Simulation summary

crystal  space group  system  functional  remark  theoretical band gap [eV]  measured
monoclinic Pt3NiGeSi3  Pm, No. 6  at 7.5 GPa  GGA-PBE  -  0.00  -
Hf3Se5S  -  sheet, +2.4% biaxial strain in its plane  HSE06@PBE  -  1.87  -
Cr3Si-type Nb3Al  -  -  r2SCAN meta-GGA  -  0.00  band gap 0 eV (a metal, no gap)
rhombohedral In3AlAsSb3  R3m, No. 160  -  PBE+D4  -  0.00  -
scheelite SrWO4  -  at 10 GPa  r2SCAN meta-GGA  -  4.84  -
HfSnO4  F-43m  -  GW (G0W0@PBE)  -  6.16  -
cubic Cs2SiF6  Fm-3m, No. 225  +2% strain applied along the [111] axis  HSE06 hybrid DFT  -  9.38  -
PbWS2Se2  P2/m  +0.8% uniaxial strain along [001]  DFT-LDA  -  0.00  -
hexagonal PtTe  P6_3/mmc, No. 194  at 1 GPa  GGA-PBE  -  0.00  PtTe (orthorhombic) at ambient pressure: band gap 0 eV (a metal, no gap)
orthorhombic HfTi2VSi4  Pmm2, No. 25  at 8 GPa  TPSS  -  0.00  -
cubic TiO2  Fd-3m, No. 227  (110) biaxial strain, ε = -2.25%  GGA-PBEsol  -  3.30  unstrained TiO2 (phase not stated): band gap 3.1 eV (298 K)
rhombohedral Na2SnWO6  R-3, No. 148  (0001) biaxial strain, ε = +1.5%  GGA-PBEsol  -  2.73  -
orthorhombic TaW3Se8  Imm2, No. 44  -  DFT-LDA  -  0.00  -
orthorhombic Fe2CoNi  Pmmm, No. 47  +0.5% strain applied along the [010] axis  WC  -  0.00  -
monoclinic HfTi3O8  Cm, No. 8  (100) biaxial strain, ε = +2%  PBE0  -  4.06  -
orthorhombic CoCuGaSb  Pmc2_1, No. 26  (001) biaxial strain, ε = -1%  PW91  -  0.00  -
rhombohedral In4PAsSb2  R3m, No. 160  [1-100]–[0001] shear strain: +4.5%  DFT-LDA  -  0.00  -
zinc-blende GeC  -  ε = +3.6% along [111], all other strain components zero  GW (G0W0@PBE)  -  2.17  -
rock-salt PbS  -  at 2 GPa  GW (G0W0@PBE)  -  0.61  PbS (cubic, Fm-3m) at ambient pressure: band gap 0.41 eV (298 K)
orthorhombic Ca2SnO4  Pbam, No. 55  ε = -1.5% along [001], all other strain components zero  PBE+D3  -  2.68  unstrained Ca2SnO4 (Pbam): band gap 5.05 eV
trigonal In2O3  P-3m1, No. 164  -  PBE0  -  2.65  In2O3 (Ia-3): band gap 2.6 eV
trigonal HfGeSi2O8  P3m1, No. 156  -  GGA-PBEsol  -  4.29  -
tetragonal Co2HfSi2  I4/mmm, No. 139  at 16 GPa  GGA-PBEsol  -  0.00  -
L12 YPd3  Pm-3m, No. 221  -  DFT-LDA  -  0.00  band gap 0 eV (a metal, no gap)
GeSiN2O  Cc  -  GLLB-SC  -  5.95  -
cubic K2O  Fm-3m, No. 225  -  PBE0@PBE  -  4.38  -
monoclinic Ti3CuAl2  P2/m, No. 10  (001) plane strained biaxially by +2%, remaining dimensions unchanged  GGA-PBE  -  0.00  -
vacancy-ordered double perovskite K2TiCl6  Fm-3m  -  GW (G0W0@PBE)  -  4.62  -
R8 Si  R-3, No. 148  -  GFN1-xTB (tight binding)  doubtful: so small a gap may close between the k-points  0.02  Si (Fd-3m): band gap 1.17 eV (indirect)
rock-salt CsH  Fm-3m  -  GW (G0W0@PBE)  -  4.18  band gap 4.4 eV (at zero pressure)
zinc-blende GaAs  F-43m  -  GW (G0W0@PBE)  -  1.31  band gap 1.4 eV (zincblende)
trigonal CaGaSiH  P3m1, No. 156  -  r2SCAN meta-GGA  -  0.50  -